compound & symmetry & case & functional & remark & result & measured \\
\hline
cubic CoSeS & P213 & (210) surface & r²SCAN & - & surface energy γ 0.74 J m⁻² & - \\
cubic Cs3BiTe3 & P213 & - & r2SCAN+rVV10 & - & mean atomic volume 49.1 Å³/atom & - \\
cubic Ac2AlVO6 & Fm-3m & - & HSE06 & - & net spin moment 0.00 μB per atom & - \\
Hf8Ge4Si6SbTe & Amm2 & - & r²SCAN & - & Wulff-averaged surface energy 0.67 J m⁻²; area fraction of the dominant facet family in the Wulff shape 67 %; equilibrium morphology flatness 4.2; elongation of the Wulff polyhedron 1.06; equilibrium crystal shape (ECS) sphericity Ψ 0.66; formation energy ΔE_f for a 5 nm crystallite -0.532 eV/atom & - \\
monoclinic Ag2ScAlSi4O12 & C2 & - & HSE06 & - & ΔH_f -2.60 eV/atom & - \\
monoclinic Cs2NaYI6 & P21/c & - & PBEsol ΔSCF, scaled to measurement & - & est. first 4f-to-5d transition energy of Ce(III) in absorption 3.39 eV & - \\
monoclinic Y4GaTe3 & P2/c & - & r²SCAN & - & mean atomic volume 28.9 Å³/atom & - \\
tetragonal Rb2Rh4SiAs3 & P4mm & - & r²SCAN & - & ΔH_f -0.69 eV/atom & - \\
KBiIrO6 & Imm2 & - & r²SCAN & - & net spin moment 0.00 μB per atom & - \\
Mg7Co2O9 & C2/m & - & HSE06 & - & ΔH_f -2.51 eV/atom & - \\
orthorhombic Sr2LaAlO5 & Ima2 & - & r²SCAN & - & mass per unit volume 5.39 g cm⁻³; ΔE vs. competing phases 21 meV per atom; cohesive energy (E_coh) 6.14 eV/atom & - \\
triclinic BePdCl6 & P1 & (1-10) surface & r²SCAN & - & surface energy γ 0.04 J m⁻² & - \\
orthorhombic In11CrW12O48 & Fmmm & - & r2SCAN+U & - & ΔH_f -2.09 eV/atom & - \\
triclinic WO3 & P-1 & - & r²SCAN & - & r2SCAN high-frequency relative permittivity 5.50 & WO3 (P21/c): electronic permittivity 5 (300 K) \\
rhombohedral KPa2ScP4 & R-3m & - & r²SCAN & - & net spin moment 0.00 μB per atom & - \\
rhombohedral MgIn3As3Te & R3m & (11-23) surface & r2SCAN+rVV10 & may be polar & surface energy γ 0.77 J m⁻² & - \\